First-principles data

Calculations on ordered Mo0.5W0.5Ge2 in Cmmm, orthorhombic with TPSS yield a density of states within about 0.2 eV of the Fermi energy of 0.227 states/eV per atom.

Calculations on cubic trisilver phosphate (+2.25% (001) biaxial strain) with PBE0 yield a theoretical minimum direct energy gap of 2.588 eV and a 50th-percentile optical transition energy of 10.86 eV.

Calculations on Hf2CrIr in P4/mmm, tetragonal with DFT (r2SCAN) yield a density ρ of 14.67 g cm⁻³, an average nearest-neighbor distance of 2.801 Å, a unit cell dimension a of 3.236 Å, a c-axis length of 6.501 Å and an average Ir-site bond length (14 nearest neighbors) of 2.999 Å.

With DFT (r2SCAN), we obtain for ZrTiN2 in C2/m (-4.5% uniaxial strain along [100]) a V/N of 11 Å^3/atom.

When LiCrS2 (phase not stated) at ambient pressure is measured, the ordered moment is 2.26 μB (for Cr, 4.2 K). Calculations on LiCrS2 in C2/m, monoclinic (at 6 GPa) with DFT (PBEsol) yield a largest local magnetic moment (spin contribution) of 2.567 μ_B.

Calculations on Fe2Mn5 in Immm, orthorhombic with DFT (PBEsol) (remark: doubtful) yield a density ρ of 8.860 g cm⁻³, an average nearest-neighbor distance of 2.436 Å, a unit cell dimension a of 2.437 Å, a lattice parameter b of 3.459 Å, a c-axis length of 17.18 Å and an average Mn-site bond length (12 nearest neighbors) of 2.447 Å.

With DFT (PBEsol), we obtain for Sr2CuSO6 in I4/m, tetragonal a V/N of 11 Å^3/atom.

With AM05, we obtain for Ti2FeAuCo2Al2 in P-4m2 a total magnetic moment per atom of 0.0 Bohr magnetons per atom.

With DFT (PBEsol), we obtain for Sr2GeO2S2 in C2/m, monoclinic (remark: doubtful) an electron effective mass m* of 0.66 m_e.

Calculations on Ti2W10Al3Cu in Fmm2, orthorhombic (+3% (001) biaxial strain) with PBEsol+DMFT yield a largest persistent d-electron local moment in the paramagnet of 0.102 μ_B, a maximum instantaneous local moment of a d shell of 1.594 μ_B and a quasi-particle mass in units of the bare band mass of 1.025.

With r2SCAN+D3(BJ), we obtain for C7H6FN3O4S2 in P1 (+2.4% biaxial strain in the (001) plane, other dimensions held) (remark: doubtful) an electron effective mass m* of 6.90 m_e.

When GeSe2 (amorphous) is measured, the optical gap is 2.2 eV (optical absorption). With DFT (LDA), we obtain for germanium(IV) selenide in P41212, tetragonal a theoretical bandgap of 0.8 eV.

With DFT (PBEsol), we obtain for YPS in Fd-3m, cubic an electron effective mass m* of 1.21 m_e.

Calculations on C12H8N2Te4 in P-1 (-1% biaxial strain in the (001) plane) with HSE06+D3(BJ) yield a density of states within about 0.4 eV of the Fermi energy of 0.071 states/eV per atom, an E(ε) − E(0) of 0.313 meV atom⁻¹ and an average in-plane stress (tensile positive) of -0.380 GPa.

Calculations on Mn2IrCo2PdGa2 in P-4m2 (at 8 GPa) with LAK yield a density of states within about 0.2 eV of the Fermi energy of 0.301 states/eV per atom, a spin polarization near EF of 14.89 % and a largest local magnetic moment (spin contribution) of 3.555 μ_B.

Calculations on In2SnSTe2 in P3m1, trigonal with DFT (PBEsol) yield a V/N of 27 Å^3/atom.

Calculations on PdFeCl4 in I-4 (spins 90° spiral) with DFT (PBEsol) yield a largest local magnetic moment (spin contribution) of 3.426 μ_B and an energy relative to the FM-initialized state of 28.32 meV per Fe atom.

With DFT (r2SCAN), we obtain for Ru3Ir2Si5 in C2/m, monoclinic a theoretical bandgap of 0.0 eV.

Calculations on V3InN in Pm-3m, cubic with DFT (PBEsol) yield an E_form of -0.6 eV per atom.

Calculations on Hf2ZrN2 in R3m (at 2.5 GPa) with DFT (r2SCAN) yield a reflectance (589 nm) of 49.22 %, a n at 589 nm of 2.767, a k (589 nm) of 2.758, a n at 193 nm of 2.416 and a k (193 nm) of 1.719.

With DFT (r2SCAN), we obtain for Na2NiH4 in I4/mmm a V/N of 10 Å^3/atom.

Calculations on NbW2Mo8 in C2/m, monoclinic (-1.2% (001) biaxial strain) with DFT (r2SCAN) yield a V/N of 16 Å^3/atom.

Calculations on In2Cu2Hf2Se5S in Pm, monoclinic (uniaxial strain ε = -3% along [100]) with DFT (PBEsol) yield an E(ε) − E(0) of 2.552 meV atom⁻¹ and a stress along the uniaxial loading direction (positive for tension) of -1.019 GPa.

Calculations on Pb2CGe in R3m, rhombohedral (uniaxial strain ε = +0.75% along [0001]) with DFT (r2SCAN) yield a unit cell dimension a of 4.084 Å, a c-axis length of 21.01 Å, a density ρ of 8.191 g cm⁻³, an average nearest-neighbor distance of 2.430 Å, a shortest Ge–X distance (X in the first shell) of 2.666 Å and a longest Ge–X distance (X = first-shell neighbor) of 2.788 Å.

Experiment gives InVO4 (Cmcm) a volume of 13.53 Å³/atom (diffraction). With DFT (PBEsol), we obtain for InVO4 in I41/a a V/N of 11 Å^3/atom.

Calculations on C2H4N2NiSe4 in P21/c, monoclinic with HISS yield an electron effective mass m* of 1.85 m_e.

With DFT (PBEsol), we obtain for ScKS2O8 in C2/m, monoclinic a 50th-percentile optical transition energy of 10.91 eV.

With SevenNet-0 (machine-learned potential), we obtain for MnPt2Ni8 in C2/m a wavenumber of the lowest-lying optical phonon at the Brillouin zone centre (negative if imaginary) of 89.74 1/cm.

With SCAN+rVV10, we obtain for In2SnI6 in R3, rhombohedral a theoretical minimum direct energy gap of 1.822 eV.

With PET-OMat-S (machine-learned potential), we obtain for TaNbCo4Mo2 in P-4m2 a C44 of 83.42 GPa, a VRH Poisson's ratio of 0.367, a longitudinal wave speed cL in a polycrystal of 5.042 km/s, a transverse wave speed cT in a polycrystalline solid of 2.312 km/s and a Debye temperature derived from elastic moduli of 324.3 K.

Experiment gives unstrained SrNiO3 (P63/mmc) a = 5.354, c = 4.856 Å (powder X-ray diffraction). With hybrid DFT (HSE06), we obtain for hexagonal SrNiO3 in P63/mmc (+2.4% biaxial strain in the (11-20) plane) a unit cell dimension a of 5.467 Å, a c-axis length of 4.846 Å, a density ρ of 5.240 g cm⁻³, an average nearest-neighbor distance of 2.020 Å, a shortest Ni–X distance (X in the first shell) of 1.857 Å and a longest Ni–X distance (X = first-shell neighbor) of 1.859 Å.

Calculations on Sn3S2Se4 in P3m1, trigonal with PBEsol+D3(BJ) yield a theoretical bandgap of 0.6 eV.